Experimentally, unstrained BaO (Fm-3m) has a highest zone-centre phonon of 146 cm⁻¹ (infrared TO mode). SG4 predicts that B8 BaO (uniaxial [1-100] strain of +2.4%) (remark: without LO-TO splitting) has a highest Γ-point phonon frequency of 422 cm⁻¹.

HISS predicts that CoIrRuNb in Pmmm, No. 47 (remark: without LO-TO splitting) has a highest Γ-point phonon frequency of 244 cm⁻¹.

DFT-r2SCAN gives ordered AlP0.4As0.6 in I-4m2, No. 119 (remark: without LO-TO splitting) a highest Γ-point phonon frequency of 451 cm⁻¹.

GAM gives Al3CuNi2 in Cmmm, No. 65 a near-Fermi-level density of states (DOS, window half-width ≈ 0.2 eV) of 0.286 states/eV per atom.

PET-OMat-S+D3(BJ) (machine-learned potential) gives AlBN2 in P3m1, No. 156 (pressure: 4 GPa) a mean atomic volume of 8.1 Å^3/atom.

DFT-HSE06 predicts that W3Ta2Zr in P4/mmm, No. 123 has a ΔE_f of 0.07 eV atom⁻¹.

SevenNet-0 (machine-learned potential) gives In3PAsSb in Cm, No. 8 (remark: without LO-TO splitting) a highest Γ-point phonon frequency of 287 cm⁻¹.

PET-OMat-S (machine-learned potential) predicts that Mg6AlIn in P4/mmm (remark: without LO-TO splitting) has a highest Γ-point phonon frequency of 247 cm⁻¹.